Computed values

GGA-PBEsol run on GaBP2 (P-4m2), (001)-plane biaxial strain: -1.5% finished: bulk modulus = 127 GPa
GGA-PBE run on In (I4/mmm), +3% uniaxial strain along [100], other dimensions held finished: calculated electronic band gap = 0.0 eV; vs experiment: unstrained In (I4/mmm): band gap = 0 eV (a metal, no gap)